Calculated properties

LDA run on RhMnHf2 (P4/mmm) finished: lowest optical phonon at the zone centre (negative if imaginary) = 86.34 cm⁻¹
SevenNet-0 (machine-learned potential) run on Ru3AgNi2Pt2 (I4mm) finished: lowest optical phonon at the zone centre (negative if imaginary) = -132.2 cm⁻¹
PET-OMat-S (machine-learned potential) run on Ca2MgRh2 (Immm) finished: lowest optical phonon at the zone centre (negative if imaginary) = 71.67 cm⁻¹
PET-OMat-S (machine-learned potential) run on Ag7W (I4/mmm) finished: lowest optical phonon at the zone centre (negative if imaginary) = 81.17 cm⁻¹
LDA run on Al2SrP2 (P6_3/mmc) finished: lowest optical phonon at the zone centre (negative if imaginary) = 50.82 cm⁻¹
MACE-MPA-0 (machine-learned potential) run on WSrF6 (R-3m) finished: lowest optical phonon at the zone centre (negative if imaginary) = -37.31 cm⁻¹
SevenNet-l3i5 (machine-learned potential) run on TiScPbBaO6 (F-43m) finished: lowest optical phonon at the zone centre (negative if imaginary) = -130.7 cm⁻¹
PBEsol run on TaMn2Ga (P4/mmm) finished: lowest optical phonon at the zone centre (negative if imaginary) = 151.1 cm⁻¹
SevenNet-0 (machine-learned potential) run on Pd6CoAl2 (Fmmm) (remark: doubtful: it relaxed to a cell whose proportions differ from the given one's by over 8%) finished: lowest optical phonon at the zone centre (negative if imaginary) = 41.67 cm⁻¹
PET-OMat-S (machine-learned potential) run on CuKH3 (I4/mmm) finished: lowest optical phonon at the zone centre (negative if imaginary) = 52.41 cm⁻¹
SevenNet-l3i5+D3(BJ) (machine-learned potential) run on Ag4SeF2 (I4/mmm) finished: lowest optical phonon at the zone centre (negative if imaginary) = -66.34 cm⁻¹
PET-MAD-S 1.6 (machine-learned potential) run on VNb2SiGe5 (C2) finished: lowest optical phonon at the zone centre (negative if imaginary) = 122.0 cm⁻¹
PBEsol run on wurtzite germanium carbide (P6_3mc), (0001) plane strained biaxially by -0.75% finished: lowest optical phonon at the zone centre (negative if imaginary) = 150.4 cm⁻¹, mean electronic relative permittivity = 7.884, long-wavelength refractive index (mean over directions) = 2.808, birefringence (extraordinary less ordinary index) = 0.082
r²SCAN run on 4H-silicon carbide, starting from the P63mc structure finished: lowest optical phonon at the zone centre (negative if imaginary) = 199.8 cm⁻¹, mean electronic relative permittivity = 6.621, long-wavelength refractive index (mean over directions) = 2.573, birefringence (extraordinary less ordinary index) = 0.050; vs measured: electronic permittivity 6.56 (4H, in the basal plane), refractive index 2.64 (4H, at 600 nm); SiC (4-layer polytype, P63mc): size of the birefringence 0.0543 (doped, at 584 nm, interference fringes in a prism)
PBEsol run on Co2NbSb (Fm-3m) finished: lowest optical phonon at the zone centre (negative if imaginary) = -111.3 cm⁻¹, reflectance at 589 nm = 54.52 %, refractive index at 589 nm = 4.325, extinction coefficient at 589 nm = 3.112, refractive index at 193 nm = 1.683, extinction coefficient at 193 nm = 2.379
GFN1-xTB (tight binding) run on PdAg6 (R-3) finished: lowest optical phonon at the zone centre (negative if imaginary) = 89.23 cm⁻¹
SevenNet-0 (machine-learned potential) run on FeCo2Ni9 (P4/mmm) finished: lowest optical phonon at the zone centre (negative if imaginary) = 95.44 cm⁻¹
PET-OMat-S (machine-learned potential) run on ordered In0.8Ga0.2As (I-4) finished: lowest optical phonon at the zone centre (negative if imaginary) = 61.17 cm⁻¹
PBEsol run on LiCaAs (P-6m2) finished: lowest optical phonon at the zone centre (negative if imaginary) = 103.3 cm⁻¹
r²SCAN+D3(BJ) run on C5H8N4O4 (Cc), under 6 GPa pressure finished: lowest optical phonon at the zone centre (negative if imaginary) = 76.50 cm⁻¹
LDA run on MgCdS2 (P3m1), on the lattice of MgZnS2 finished: lowest optical phonon at the zone centre (negative if imaginary) = 11.16 cm⁻¹
SevenNet-l3i5 (machine-learned potential) run on Y2STeH2 (P-3m1) finished: lowest optical phonon at the zone centre (negative if imaginary) = 97.08 cm⁻¹
LDA run on SnAgLiN2 (P-4m2) finished: lowest optical phonon at the zone centre (negative if imaginary) = 41.77 cm⁻¹
PET-OMat-S (machine-learned potential) run on In3ZnNd (I4mm) finished: lowest optical phonon at the zone centre (negative if imaginary) = 17.53 cm⁻¹
PBEsol run on ZrGe3 (Cmcm) finished: lowest optical phonon at the zone centre (negative if imaginary) = 46.97 cm⁻¹
PBEsol run on Ti5Ta4 (I4/mmm) finished: lowest optical phonon at the zone centre (negative if imaginary) = -44.84 cm⁻¹
PET-OMat-S (machine-learned potential) run on B6PN3Sb2 (P3m1) finished: lowest optical phonon at the zone centre (negative if imaginary) = 60.94 cm⁻¹
PET-OMat-S (machine-learned potential) run on Al5Cu3NiPt (Cm) finished: lowest optical phonon at the zone centre (negative if imaginary) = 84.02 cm⁻¹
SevenNet-l3i5 (machine-learned potential) run on ordered CdGeP0.5As1.5 (C2) finished: lowest optical phonon at the zone centre (negative if imaginary) = 41.33 cm⁻¹
SevenNet-l3i5 (machine-learned potential) run on CoP2O6 (P-31m) (remark: not the ground state) finished: lowest optical phonon at the zone centre (negative if imaginary) = 166.0 cm⁻¹
PBEsol run on RbNaPb2Sb2 (P3m1) finished: lowest optical phonon at the zone centre (negative if imaginary) = 28.04 cm⁻¹
LDA run on FeCr3 (Pm-3n) (remark: doubtful) finished: lowest optical phonon at the zone centre (negative if imaginary) = 154.1 cm⁻¹